Computed values

Fe$_{5}$Co (space group P-3m1, trigonal) by DFT (PBE) => net spin moment 1.5 μB per atom
beta-Sn (space group I4$_{1}$/amd, tetragonal) by PET-OMat-S (machine-learned potential) => volume per atom 28 Å³/atom; vs lab value: volume 27.06 Å³/atom (298 K, diffraction)
CaCu5-type LaNi$_{5}$, (0001) biaxial strain, ε = +1.6% by PET-OMat-S (machine-learned potential) => elastic strain energy 4.943 meV/atom, avg. in-plane stress (+ = tension) 3.418 GPa
cubic diamond (C), -2% [001] uniaxial strain by LCBOP (force field) => elastic strain energy 7.478 meV/atom, uniaxial normal stress (compression negative) -21.04 GPa
LiAuCu (space group Imma, orthorhombic) by DFT-LDA => volume per atom 15 Å³/atom
SiGe (space group P-6m2), at 1.5 GPa by DFT (PBE) => cell length a 3.926 Å, length of lattice vector c 12.98 Å, D$_{calc}$ 3.861 g/cm3, average nearest-neighbour interatomic distance 2.407 Å, shortest center-to-vertex distance in the Si coordination polyhedron 2.379 Å, first-shell Si bond distance (max.) 2.426 Å
AlB$_{2}$ (space group P6/mmm, hexagonal), in the unit cell of MgB$_{2}$ by DFT (PBEsol) => calculated energy gap 0.0 eV
HgInO$_{2}$ (space group P6$_{3}$/mmc, hexagonal) by MACE-MPA-0 (machine-learned potential) => lowest zone-center optical phonon frequency (negative if imaginary) -83.10 cm-1